DFT results

According to WC, WRu2Ga in P4/mmm has a formation energy per atom of -0.18 eV atom⁻¹. According to r²SCAN, Ba2Zn2BiSbF2 in P4mm (remark: without LO-TO splitting) has a maximum zone-center phonon frequency (no LO-TO splitting) of 236 1/cm. At the MACE-MPA-0 (machine-learned potential) level, ScTaO4 in Cmmm shows a B_0 of 187 GPa. As measured, unstrained SiC (2H, P63mc) has a band gap of 3.2 eV. At the DD-RSH-CAM level, 2H-carborundum (+4.5% shear deformation between [11-20] and [1-100]) shows a calculated E_gap of 3.29 eV. According to PBEsol, In2BaS2Se2 in Cccm has a formation energy per atom of -1.07 eV atom⁻¹. When ZnMoO4 (wolframite, P2/c) at ambient pressure is measured, the band gap is 3.22 eV. According to LDA, ZnMoO4 (zinc molybdenum oxide) in I41/a (under 12 GPa) has a calculated smallest valence-to-conduction band gap at the same k-point of 1.268 eV. At the SevenNet-l3i5 (machine-learned potential) level, sodium yttrium bismuth oxide (Na2YBiO4) in P2/m (under 5 GPa) shows a mean atomic volume of 14.0 Å³/atom. Measurements on Ti3C2Al (P63/mmc) find a resistivity of 40 μΩ cm (hexagonal 312 MAX phase, ceramic, 300 K, literature transport measurement). According to PBEsol, α-Ti3C2Al has an electron-phonon resistivity at 300 K of 16.2 μΩ cm. At the MACE-MPA-0 (machine-learned potential) level, In5As2Sb3 in R3m shows a formation energy per atom of -0.15 eV atom⁻¹. According to HISS+SOC, CaMgZnAl in F-43m (at 1.5 GPa) has a calculated E_gap of 0.00 eV. At the PBE0 level, GeN3Cl in P21/m shows a calculated smallest valence-to-conduction band gap at the same k-point of 4.748 eV. According to MACE-MPA-0 (machine-learned potential), hafnium molybdenum boride (HfMoB4) in Immm has a B_0 of 266 GPa. At the HSE06 level, Pd5Zn2Cu intermetallic in I4/mmm (lattice fixed to that of Pd5Au2Cu) (remark: doubtful) shows a N(E) within ~0.2 eV of E_F of 0.488 states/eV per atom. At the HSE06 level, Sc4AlGa3 intermetallic in Cm (under 20 GPa) shows a mean atomic volume of 16.6 Å³/atom. According to optPBE-vdW, Y2PdAg intermetallic in P4/mmm ((110) plane strained biaxially by +1%) has a mean atomic volume of 23.2 Å³/atom. According to TM, AlB4N5 in I-4m2 has a formation energy per atom of -1.10 eV atom⁻¹.